DFT results

compound & space group & method & incompressibility [GPa] & measured \\
\hline
Mg$_3$MnO$_4$ & No. 139 & r2SCAN+U & 163 & - \\
Rb$_3$Nb(O$_2$)$_4$ & No. 121 & r2SCAN+rVV10 & 39 & - \\
Sc$_2$ZrTi$_2$N$_6$ & No. 63 & r2SCAN meta-GGA & 213 & - \\
DyAgSb$_2$ & No. 129 & r2SCAN+rVV10 & 75 & - \\
Ca2Cu2Sn3 & Cmcm & r2SCAN meta-GGA & 59 & - \\
Hg$_4$MnIn$_2$Te$_8$ & No. 119 & r2SCAN+rVV10 & 35 & - \\
KCaI$_3$ & No. 63 & r2SCAN meta-GGA & 17 & - \\
CrAsO4 & I41md & r2SCAN+U & 223 & - \\
ZrTiC & No. 74 & r2SCAN meta-GGA & 137 & - \\
ZnGa2Ge3Te2 & C2 & r2SCAN meta-GGA & 52 & - \\
FeB-type YPt & - & r2SCAN meta-GGA & 111 & - \\
Cu$_{13}$Si$_2$ & No. 63 & r2SCAN meta-GGA & 165 & - \\
Ca$_2$MgO$_3$ & No. 164 & r2SCAN meta-GGA & 129 & - \\
CaCu$_4$Ga$_2$ & No. 136 & r2SCAN meta-GGA & 97 & - \\
RbTlHfSe3 & P21/m & r2SCAN+rVV10 & 28 & - \\
AgCdAlS3 & Cm & r2SCAN+rVV10 & 68 & - \\
Mn$_4$FeGe & No. 8 & r2SCAN meta-GGA & 91 & - \\
La$_2$Ni$_3$IrSi$_4$ & No. 99 & r2SCAN meta-GGA & 138 & - \\
ZrCu4Ag & F-43m & r2SCAN meta-GGA & 152 & - \\
lorandite (TlAsS$_2$) & - & r2SCAN+rVV10 & 22 & - \\
BaGe3 & I4/mmm & r2SCAN+rVV10 & 51 & - \\
Cs2GeTe3O12 & R-3m & r2SCAN meta-GGA & 137 & - \\
Ti$_2$MoPb & No. 225 & r2SCAN meta-GGA & 150 & - \\
open-framework Si (Si24) & No. 63 & r2SCAN meta-GGA & 84 & bulk modulus = 91 GPa (powder, synchrotron X-ray diffraction in a diamond anvil cell) \\
namansilite (NaMnSi$_2$O$_6$) & - & r2SCAN+U & 129 & - \\
Pb2CdO2I2 & C2/m & r2SCAN+rVV10 & 33 & - \\
Fe$_6$CoGe & No. 139 & r2SCAN meta-GGA & 174 & - \\
ScPtP & No. 187 & r2SCAN meta-GGA & 145 & - \\
RbY$_3$Pt$_8$ & No. 160 & r2SCAN meta-GGA & 154 & - \\
Hg3ZnTe4 & I-42m & r2SCAN+rVV10 & 45 & - \\
Mg$_4$Al$_3$Os(HPO$_4$)$_4$(PO$_4$)$_4$·8H$_2$O & No. 1 & r2SCAN meta-GGA & 45 & - \\
MoRe$_2$Se$_4$ & No. 1 & r2SCAN+rVV10 & 58 & - \\